First-principles data

At the rigid-ion Morse (force field) level, GeSi<sub>2</sub>O<sub>6</sub> in C222 (ε<sub>biax</sub> = +0.8% in the (001) plane) shows a cell volume per atom of 15 A^3/atom.
At the PBE level, Co<sub>21</sub>Ga<sub>2</sub>C<sub>6</sub> (cobalt gallium carbide) in Fm-3m shows a cell volume per atom of 10 A^3/atom.
At the PBE level, ZrTaGe2 in R-3m, #166 shows a cell volume per atom of 19 A^3/atom.
At the r2SCAN level, Cd4CI4 in I4/mmm shows a cell volume per atom of 26 A^3/atom.
At the PET-OMat-S+D3(BJ) (machine-learned potential) level, Sb<sub>4</sub>Se<sub>3</sub>Te<sub>3</sub> in P-1 (ε<sub>biax</sub> = +1% in the (001) plane) shows a cell volume per atom of 29 A^3/atom.
At the LDA level, wurtzite gallium nitride in P6<sub>3</sub>mc shows a cell volume per atom of 11 A^3/atom. In the lab, GaN (P63mc) shows a volume of 11.52 Å³/atom (diffraction).
According to PBE, double perovskite MgPb<sub>2</sub>TeO<sub>6</sub> in Fm-3m (ε<sub>biax</sub> = +0.5% in the (001) plane) has a cell volume per atom of 13 A^3/atom. As measured, unstrained MgPb2TeO6 (Fm-3m) has a volume of 12.72 Å³/atom (diffraction).
At the PBE level, YTaO<sub>4</sub> (yttrium tantalate) in P-4m2 shows a cell volume per atom of 12 A^3/atom. In the lab, YTaO4 (P2/c) shows a volume of 12.21 Å³/atom (diffraction).
At the PBE level, CdHgPCl in Pmm2 (-2.4% biaxial strain in the (010) plane) shows a cell volume per atom of 28 A^3/atom.
At the rSCAN level, B2NAs in P-4m2 (+0.5% biaxial strain in the (110) plane) shows a cell volume per atom of 10 A^3/atom.
According to PET-OMAD-S (machine-learned potential), CdHgZn<sub>2</sub>Te<sub>4</sub> (cadmium mercury zinc telluride) in R3m has a cell volume per atom of 31 A^3/atom.
According to PET-OMAD-S (machine-learned potential), silicon clathrate VIII (at a pressure of 1.5 GPa) has a cell volume per atom of 22 A^3/atom. Measurements on Si (Fd-3m) at ambient pressure find a volume of 20.02 Å³/atom (diffraction).
At the PET-OMAD-S (machine-learned potential) level, rock-salt calcium sulfide shows a cell volume per atom of 22 A^3/atom. When it is measured, the volume is 23.03 Å³/atom (diffraction).
At the PET-OMat-S (machine-learned potential) level, the Ti-Ta-Nb-Co compound TiTaNb<sub>2</sub>Co<sub>8</sub> in R3m shows a cell volume per atom of 13 A^3/atom.
According to PET-MAD-S 1.6+D3(BJ) (machine-learned potential), TiF<sub>2</sub>Br<sub>2</sub> in Cmmm has a cell volume per atom of 24 A^3/atom.
At the PET-OMAD-S+D3(BJ) (machine-learned potential) level, WS<sub>2</sub> (tungsten disulfide) in P6<sub>3</sub>/mmc shows a cell volume per atom of 17 A^3/atom. As measured, WS2 (P63/mmc) has a volume of 17.68 Å³/atom (diffraction).